Compound  Space group  System  Method  Ionization potential [eV]  experimental value
ordered NaCl0.6Br0.4  C2/m  (100) slab, 9.1 Å film  PBEsol  6.42  -
LiAgF4  P21/c  (001) surface, 4.0 Å film  PBEsol  8.21  -
sphalerite zinc telluride  -  (110) slab, 8.7 Å film  RPBE+D3(BJ)  5.17  ionisation energy 5.76 eV ((110) face)
Cs2O (dicesium oxide)  -  (11-20) surface slab, about 8 Å thick, with K for the outermost Cs  r²SCAN  1.76  -